Calculated properties

1. brownmillerite Sr2In2O5 (Ima2): PBE unit-cell parameter a 15.97 Å, cell length b 6.146 Å, c-axis lattice parameter 5.921 Å, volumetric mass density 5.541 g/cm^3, mean nearest-neighbor separation 2.189 Å [experimental value: a = 15.84, b = 6.049, c = 5.81 Å (diffraction, on the paper's own axes)]
2. Pb2HfNbO6 (P4/mmm): LDA unit-cell parameter a 4.040 Å, c-axis lattice parameter 8.079 Å, volumetric mass density 9.846 g/cm^3, mean nearest-neighbor separation 2.172 Å
3. L21 Ni2MnGe: PBE unit-cell parameter a 5.807 Å, volumetric mass density 8.308 g/cm^3, mean nearest-neighbor separation 2.515 Å, distance from germanium to the closest atom in its first coordination shell 2.515 Å, longest Ge bond length in the first coordination shell 2.515 Å [experimental value: a = 5.822 Å (L2_1 Heusler, cubic, 300 K, x-ray diffraction)]
4. BiCo4B3O10 (Cm, monoclinic): PBE+U unit-cell parameter a 8.174 Å, cell length b 15.66 Å, c-axis lattice parameter 3.326 Å, lattice parameter β (conventional cell) 109.2 °
5. HfZrTi2Si4 (Pm): PBEsol unit-cell parameter a 5.124 Å, cell length b 3.698 Å, c-axis lattice parameter 6.673 Å, volumetric mass density 6.276 g/cm^3, mean nearest-neighbor separation 2.522 Å, lattice parameter β (conventional cell) 90.10 °
6. Sn3GeO8 (Immm, orthorhombic), -1.5% uniaxial strain along [010]: PBE unit-cell parameter a 6.355 Å, cell length b 6.610 Å, c-axis lattice parameter 6.716 Å, volumetric mass density 6.554 g/cm^3, mean nearest-neighbor separation 1.982 Å, distance from tin to the closest atom in its first coordination shell 2.009 Å
7. Mn2AsCl (P4mm, tetragonal), -1.2% biaxial strain in the (001) plane: rev-vdW-DF2 unit-cell parameter a 3.856 Å, c-axis lattice parameter 5.411 Å, volumetric mass density 4.546 g/cm^3, mean nearest-neighbor separation 2.422 Å, distance from arsenic to the closest atom in its first coordination shell 2.448 Å, longest As bond length in the first coordination shell 2.448 Å
8. SnHf2GeO8 (P2/m, monoclinic): PBEsol unit-cell parameter a 4.710 Å, cell length b 3.129 Å, c-axis lattice parameter 9.457 Å, volumetric mass density 8.059 g/cm^3, mean nearest-neighbor separation 1.993 Å, lattice parameter β (conventional cell) 90.95 °